First-principles data

According to r2SCAN, MnAlSi (space group Pnma) has a volume of 11.8 Å^3/atom.

At the PBEsol level, LaAuSbBi (space group Pmm2, no. 25) shows a volume of 26.1 Å^3/atom.

According to DD-PBE0, InBN₂ (space group P3m1, no. 156) (using the GaBN₂ cell parameters) has a theoretical minimum direct energy gap of 2.685 eV.

At the revPBE0 level, AuBaSeF (space group P4/nmm, no. 129) shows a volume of 22.7 Å^3/atom.

At the r2SCAN level, MnP-type PdSi (space group Pnma) (+2.25% uniaxial strain along [010]) shows a volume of 14.9 Å^3/atom. When unstrained PdSi (Pnma) is measured, the volume is 14.65 Å³/atom (diffraction).

At the PBEsol level, Ir₄Sc₃HfCa₂ (space group C222, no. 21) shows a volume of 21.2 Å^3/atom.

At the PBEsol level, Ru₄MnSi₃ (space group I4/mmm, no. 139) (using the MnRu₄Ge₃ cell parameters) shows a density of states within about 0.4 eV of the Fermi energy of 0.429 states/eV per atom, a Hill shear modulus of 89.82 GPa, a Young's modulus E in the Hill approximation of 233.0 GPa, a largest atomic spin magnetic moment of 3.201 μB, a νH of 0.297 and a speed of sound (longitudinal, polycrystalline) of 6.050 km s⁻¹.

According to PBEsol+U, Ba2UCrO6 (space group Fm-3m) has a largest atomic spin magnetic moment of 2.649 μB.